Simulation summary

| Formula | Space group | Case | Method | Remark | Result | lab value |
|---|---|---|---|---|---|---|
| Ag2FeSnTe4 | I-42m | - | r2SCAN | - | bulk modulus K 43 GPa | - |
| ordered Cd₀.₂₅Zn₀.₇₅S | I4̄2m, tetragonal | - | HSE06 | - | enthalpy of formation -0.91 eV per atom | - |
| Sc₄GeS₂ | Cmcm, orthorhombic | - | r2SCAN | - | net magnetization 0.00 Bohr magnetons per atom | - |
| ordered Mg₀.₅Hg₀.₂₅Cd₀.₂₅S | I4̄2m, tetragonal | temperature: 300, mass of: S, mass: 79.0 | Boltzmann equation in r2SCAN+rVV10, with S's mass set to 79 | - | κl,avg (300 K, BTE, r2SCAN, mass of one element modified) 2.46 W/m-K; phonon thermal conductivity κph in the highest-κ direction at 300 K, from the Boltzmann equation with r2SCAN and a modified mass for one element 2.89 W/m-K; lowest directional κL at 300 K (r2SCAN, phonon BTE, mass of one element altered) 1.60 W/m-K; ratio of maximum to minimum directional lattice thermal conductivity at 300 K from the Boltzmann transport equation with r2SCAN and an altered atomic mass for one element 1.81; mean phonon thermal conductivity of the isotopically pure crystal at 300 K from the Boltzmann transport equation in r2SCAN, with the mass of one element altered 2.49 W/m-K; average frequency-normalised phonon broadening at 300 K from Boltzmann transport in r2SCAN with a modified mass for one element 2.10 % | - |
| CaMgPt | Pnma, orthorhombic | - | the bands' velocities (r2SCAN, with PBEsol's spin-orbit correction) | - | ħω_p (r2SCAN, incl. any SOC correction) 3.94 eV | - |
| cubic CaAuBi | - | gap: HSE06 | Meep, on PBEsol | - | reticle-induced offset in best focus between two pitches 13.8 nm; dense L/S contrast of the mask 92.7 % | - |
| Cs₂AgGaF₆ | Fm3̄m, cubic | - | BSE on r2SCAN | - | F K-edge linear dichroism 0.00 Mb; BSE depth of the lowest-energy F K-edge XAS peak below the CBM 0.6 eV | - |
| stannite CuZn₂InS₄ | - | - | r2SCAN+rVV10 | - | density 4.51 g/cm3; energy above the lowest-energy combination of other phases 5 meV per atom; cohesive energy (E_coh) 3.60 eV per atom | - |
| Sc₂Zr₅O₁₃ | R3, rhombohedral | - | r2SCAN | - | maximum longitudinal piezoelectric stress coefficient 1.95 C/m2; maximum longitudinal piezoelectric strain coefficient 9.8 pC/N; maximum piezoelectric voltage constant g33 26.0 mV m/N; maximum shear piezoelectric coefficient 10.3 pC/N; hydrostatic piezoelectric coefficient dh 4.4 pC/N; highest piezoelectric coupling k² for thickness-longitudinal vibration 3.6 % | - |
| Fe₄(P₄O₁₃)(PO₄)(P₂O₇) | P1̄, triclinic | - | r2SCAN+U | - | density 3.09 g/cm3; energy above the lowest-energy combination of other phases 29 meV per atom | - |
| Cd2ZnTe2Se | P3m1 | temperature: 300 | r2SCAN+rVV10 | - | largest eigenvalue of κ_lat (r2SCAN, phonon BTE, T = 300 K) 4.19 W/m-K; isotope-pure κph at T = 300 K, averaged over directions (BTE, r2SCAN) 3.96 W/m-K; τ_4ph⁻¹/τ_tot⁻¹ for heat-carrying modes (r2SCAN-BTE, T = 300 K) 24.6 %; phonon mean free path at 50% cumulative lattice thermal conductivity at 300 K (BTE, r2SCAN) 82.0 nm; lattice contribution to the thermal conductivity along a at 300 K (Boltzmann transport, r2SCAN functional) 4.19 W/m-K; b-axis κl at T = 300 K obtained by solving the BTE with the r²SCAN functional 4.19 W/m-K | - |
| Fe5Co4Ge | C2/m | - | r2SCAN+DMFT at 600 K with a fixed double counting | - | light transmittance τv (metal film, thickness 10 nm, DMFT) 21 %; Eg from paramagnetic DMFT optics 0.0 eV; conductivity spectral weight from 0 to 0.5 eV in DMFT, normalised to its band-theory value 52 %; absorption coefficient at a wavelength of 5000 nm from dynamical mean-field theory 26.8 per μm; DMFT reflectance at 5000 nm 83 %; share of incident solar energy absorbed by a flat surface in DMFT 33.8 % | - |
| Sr2CaSbO6 | P21/c | - | r2SCAN | - | density 5.02 g/cm3; energy above the lowest-energy combination of other phases 45 meV per atom; cohesive energy (E_coh) 5.05 eV per atom; DOS at EF 0.44 per eV per atom | - |
| NaInSn₂ | P2₁2₁2₁, orthorhombic | temperature: 300, bands: hse06, carriers: electrons, doping: 19 | AMSET without the carriers' screening of phonons (r2SCAN's bands fitted to HSE06's, with spin-orbit coupling) | - | n-type Seebeck coefficient S (10¹⁹ cm⁻³, 300 K, AMSET) -137 uV/K; AMSET power factor at 300 K and optimal electron doping along the most favourable axis 38.2 μW/(cm K²); n-type power factor anisotropy at 300 K (AMSET, best-axis peak over worst-axis value at the same doping) 1.2 | - |
| chromium tantalate (CrTaO₄) | I4₁md, tetragonal | - | r2SCAN | - | shear modulus 115 GPa; modulus of elasticity 297 GPa | CrTaO4 (alloy, P42/mnm): shear modulus 107 GPa, Young's modulus 268 GPa |
| TiTa₂Nb₂ | C2/m, monoclinic | - | Eliashberg theory (on r2SCAN's linear response, with PBEsol's spin-orbit correction) | - | γ (r2SCAN, with SOC correction if any) 51.74 mJ/(mol K²); r2SCAN superconducting critical temperature from the anisotropic Eliashberg equations with any spin–orbit coupling (SOC) correction applied 19.2 K; electron-phonon coupling constant λ 1.60; superconducting critical temperature Tc from the isotropic Eliashberg equations 18.6 K; relative width of the superconducting gap distribution on the Fermi surface in r2SCAN, with any spin-orbit coupling correction 19 %; defect-free London length λL calculated with r2SCAN, including the spin-orbit correction if any 59 nm | - |
| BaGaAlO4 | C2 | - | HSE06 | - | volume 15.4 A^3/atom | - |
| Pr₂CuFeO₆ | P2₁/c, monoclinic | - | r2SCAN+U with independent particles and r2SCAN+U's gap, where absorption reaches 1 per μm | by direct transitions alone, 0.35 eV above the indirect gap | photon energy at α = 1 × 10⁴ cm⁻¹ 0.98 eV | - |
| Sr₂CuN₂ | I4/mmm, tetragonal | - | r2SCAN | - | volume 18.3 A^3/atom | - |
| Ti3SnO8 | P2 | - | r2SCAN+rVV10 | - | net magnetization 0.00 Bohr magnetons per atom | - |
| ordered Mg₀.₂₅Hg₀.₇₅S | I4̄2m, tetragonal | - | r2SCAN+rVV10 | - | net magnetization 0.00 Bohr magnetons per atom | - |
| Ba₃GeO₄ | Pnma, orthorhombic | - | HSE06 | - | theoretical Eg^dir 2.25 eV | - |
| CuSn₂Sb₃ | R3m, rhombohedral | - | r2SCAN+rVV10 | - | net magnetization 0.00 Bohr magnetons per atom | - |
| TaNb₂C₃ (131) surface | C2/m, monoclinic | - | r2SCAN | - | γ_surf 1.61 J m⁻² | - |